DFT results

r²SCAN run on BiVO4 (P4/nbm), +2% biaxial strain in the (001) plane, other dimensions held finished: calculated smallest direct gap = 1.787 eV
r2SCAN+rVV10 run on Ca2GaTaN4 (P4mm) finished: calculated smallest direct gap = 1.652 eV
DFT-LDA run on LiBS2 (P3m1) finished: calculated smallest direct gap = 1.346 eV
PBE+D3(BJ) run on W2Mo2SSe7 (P3m1), -2.4% biaxial strain in the (0001) plane, other dimensions held finished: calculated smallest direct gap = 1.117 eV
GGA-PBE run on TiO2 (anatase) finished: calculated smallest direct gap = 2.401 eV; vs measured: smallest direct gap = 3.5 eV (anatase)
GGA-PBEsol run on Mo2Se3Te (P3m1), -1.2% uniaxial deformation along [11-20] finished: calculated smallest direct gap = 1.186 eV; vs measured: Mo2Se3Te (alloy, P63/mmc): optical gap = 1.42 eV (1 layer, photoluminescence peak)
HSE06@PBE run on CdGa2O4 (R3m), under +3% shear between [1-100] and [0001] finished: calculated smallest direct gap = 3.096 eV; vs measured: unstrained CdGa2O4 (Fd-3m): band gap = 3.5 eV (powder, diffuse reflectance)
GGA-PBE run on rock-salt SrSe finished: calculated smallest direct gap = 2.803 eV; vs measured: smallest direct gap = 4.47 eV (single crystal, optical spectra)
HSE06@PBE run on GeSiO4 (P63mc), pressurized to 10 GPa finished: calculated smallest direct gap = 6.610 eV
GW (G₀W₀@LDA) run on Sn2S3Se (P3m1) finished: calculated smallest direct gap = 1.457 eV
GGA-PBEsol run on Ga3InN4 (Amm2) finished: calculated smallest direct gap = 0.776 eV; vs measured: Ga3InN4 (alloy, P63mc): band gap = 2.55 eV (film, 105 nm, 295 K, optical transmission)
HSE06@PBE run on β-Sn3N4 (P63/m) finished: calculated smallest direct gap = 1.303 eV; vs measured: Sn3N4 (γ, spinel, Fd-3m): band gap = 1.55 eV
HSE run on rhombohedral BaTiO3 (R3m), (0001) biaxial strain, ε = +2% finished: calculated smallest direct gap = 4.375 eV; vs measured: unstrained BaTiO3 (P4mm): smallest direct gap = 3.05 eV (298 K, optical absorption)
HSE run on K2Al2SSe3 (P3m1), on the lattice of Tl2Al2SSe3 finished: calculated smallest direct gap = 0.727 eV
DFT-LDA run on elpasolite Cs2LiYCl6 (Fm-3m) finished: calculated smallest direct gap = 4.697 eV; vs measured: band gap = 7.5 eV (estimate from optical spectroscopy)
RPBE run on Mg2ZnCdO4 (P-4m2), +1% uniaxial deformation along [110] finished: calculated smallest direct gap = 1.385 eV